Computed values

Task: estimate the r2SCAN+rVV10 result for HfMoSe5 (I4mm).
Answer: calculated electronic band gap 0.0 eV

Q: What does RPBE give for InGa2P3 (I-4m2) ((110) biaxial strain, ε∥ = +2.25%, ε⊥ = 0)?
A: The calculated electronic band gap is 1.0 eV.

Q: What does TASK give for Cu2GaAlO4 (Pnnm) (ε_biax = -1.5% in the (001) plane)?
A: The calculated electronic band gap is 2.4 eV.
When unstrained CuAl0.5Ga0.5O2 (alloy, R-3m) is measured, the band gap is 2.84 eV (optical absorption).

Q: What does HSE06@PBE give for Cs4Pb3GeBr12 (Im-3m)?
A: The calculated electronic band gap is 1.9 eV.

Q: What does PBE give for Ca2Au2Pb (P4/mbm) (+2% strain applied along the [110] axis)?
A: The calculated electronic band gap is 0.0 eV.

Q: What does HSE06 give for LaCo3B4O12 (R32) (+2% biaxial strain in the (0001) plane)?
A: The calculated electronic band gap is 3.7 eV.

Q: What does PBE give for HCdOCl (P63mc) (+2.4% strain applied along the [11-20] axis)?
A: The calculated electronic band gap is 2.4 eV.

Q: What does PBE+D3 give for BiSbSe2Br2 (P21/m)?
A: The calculated electronic band gap is 1.2 eV.

Q: What does HSE06@PBE give for 4H-zinc monoselenide?
A: The calculated electronic band gap is 2.1 eV.
In the lab, ZnSe (F-43m) shows a band gap of 2.7 eV (p-type).

Q: What does r²SCAN give for InGaSc2N4 (Pm)?
A: The calculated electronic band gap is 2.0 eV.

Q: What does LDA give for GaAlNP (Pmm2) (+1% uniaxial deformation along [100], cell otherwise fixed)?
A: The calculated electronic band gap is 0.0 eV.

Q: What does r²SCAN give for chromium thiobromide (Pmmn)?
A: The calculated electronic band gap is 0.8 eV.
Experimentally, it has a band gap of 1.5 eV (approximate).